{"compound": "cubic perovskite CsPbF₃", "method": "r²SCAN", "volume [A^3/atom]": 23, "experiment": "volume = 21.77 Å³/atom (diffraction)"}
{"compound": "Lu2MnIr4As3", "space_group": "P-4m2", "method": "SevenNet-l3i5 (machine-learned potential)", "remark": "not the ground state; doubtful: it relaxed to a cell whose proportions differ from the given one's by over 8%", "second-order elastic constant C44 [GPa]": 30.13, "Poisson's ratio (Voigt–Reuss–Hill average)": 0.387, "isotropic aggregate VP [km/s]": 3.872, "isotropic aggregate VS [km/s]": 1.665, "θD from the mean sound velocity [K]": 215.8}
{"compound": "NiPd₇Al₈", "space_group": "#8", "method": "HSE06", "calculated bandgap energy [eV]": 0.0}
{"compound": "Fe3Mo", "space_group": "Pm-3n", "system": "on the lattice of CrFe3", "method": "r²SCAN", "remark": "doubtful", "second-order elastic constant C44 [GPa]": 65.00, "maximum site-projected spin moment [Bohr magnetons]": 2.386, "Poisson's ratio (Voigt–Reuss–Hill average)": 0.316, "isotropic aggregate VP [km/s]": 6.492, "isotropic aggregate VS [km/s]": 3.369, "θD from the mean sound velocity [K]": 488.2}
{"compound": "NbW₃S₄Se₄", "space_group": "#44", "system": "uniaxial strain ε = +3% along [001]", "method": "GFN1-xTB (tight binding)", "electronic density of states near the Fermi level (within about 0.4 eV) [states/eV per atom]": 0.382, "energy relative to the unstrained structure [meV/atom]": 7.502, "longitudinal stress in uniaxial tension (+) or compression (−) [GPa]": 4.345}
{"compound": "Li₃SbS₄", "space_group": "#139", "system": "external pressure of 6 GPa", "method": "r²SCAN", "volume change [%]": -9.316}
{"compound": "InN", "space_group": "P42/mnm", "system": "-0.5% biaxial strain in the (001) plane", "method": "AM05", "energy relative to the unstrained structure [meV/atom]": 0.535, "direction-averaged in-plane stress σip (positive for tension) [GPa]": -0.798}
{"compound": "La₆O₆SeS₂", "space_group": "#162", "method": "MACE-MPA-0 (machine-learned potential)", "second-order elastic constant C44 [GPa]": 53.68, "Poisson's ratio (Voigt–Reuss–Hill average)": 0.294, "isotropic aggregate VP [km/s]": 5.135, "isotropic aggregate VS [km/s]": 2.771, "θD from the mean sound velocity [K]": 338.0}
{"compound": "Mn₁₃Fe₃", "space_group": "#38", "system": "+2.4% equibiaxial strain in (100), other strain components zero", "method": "PBEsol", "remark": "doubtful", "calculated bandgap energy [eV]": 0.0}
{"compound": "Sn₄TeS₇", "space_group": "#156", "method": "r²SCAN+D3(BJ)", "lattice parameter a [Å]": 7.429, "cell length c [Å]": 6.147, "density ρ [g/cc]": 4.673, "average distance from each atom to its closest neighbor [Å]": 2.602, "shortest bond length from Te to its first coordination sphere [Å]": 2.851, "longest center-to-vertex distance in the Te coordination polyhedron [Å]": 2.851}
{"compound": "β-CoGa", "system": "uniaxial strain ε = +2.4% along [001]", "method": "PBEsol", "volume [A^3/atom]": 11, "experiment": "unstrained CoGa (Pm-3m): volume = 11.98 Å³/atom (diffraction)"}
{"compound": "Sc3AsSeS", "space_group": "Imm2", "method": "SevenNet-0 (machine-learned potential)", "incompressibility [GPa]": 80}
{"compound": "Ag₃In₂Sn₃", "space_group": "#166", "method": "r²SCAN", "electronic density of states near the Fermi level (within about 0.2 eV) [states/eV per atom]": 0.323}
{"compound": "C₂H₆Zn", "space_group": "#14", "system": "external pressure of 4 GPa", "method": "HSE06+D3", "calculated bandgap energy [eV]": 5.2}
{"compound": "Sc₂S₃", "space_group": "#70", "system": "under biaxial strain of -1.2% in the (001) plane", "method": "r²SCAN", "volume [A^3/atom]": 21}
{"compound": "Ba₂YFe₃O₈", "space_group": "#123", "system": "under biaxial strain of -1.5% in the (100) plane", "method": "PBEsol", "magnetization M [Bohr magnetons per atom]": 0.8}